Simulation summary

crystal	symmetry	functional	remark	result	experimental value
cubic AlCdPdHf	#216	r²SCAN	-	C$_{44}$ 49.73 GPa; isotropic Poisson ratio (VRH) 0.420	-
rhombohedral AlLaO$_{3}$	-	r²SCAN	doubtful: the cell is unstable against strain in DFT	C$_{44}$ 110.2 GPa; isotropic Poisson ratio (VRH) 0.315; isotropic aggregate V$_{P}$ 6.962 km/s; polycrystalline shear wave velocity 3.620 km/s; elastic-constant Debye temperature T$_{D}$ 544.3 K	C44 = 121 GPa (Brillouin scattering and ultrasound)
tetragonal Sn$_{13}$C	#119	PET-OMat-S (machine-learned potential)	-	C$_{44}$ 27.35 GPa; isotropic Poisson ratio (VRH) 0.288; Vickers hardness (empirical model) 2.936 GPa; isotropic aggregate V$_{P}$ 3.434 km/s; polycrystalline shear wave velocity 1.873 km/s; elastic-constant Debye temperature T$_{D}$ 193.3 K	-
tetragonal AlAg$_{5}$Co	#107	EAM (force field)	-	C$_{44}$ 49.91 GPa; isotropic Poisson ratio (VRH) 0.352; isotropic aggregate V$_{P}$ 4.175 km/s; polycrystalline shear wave velocity 1.995 km/s; elastic-constant Debye temperature T$_{D}$ 264.2 K	-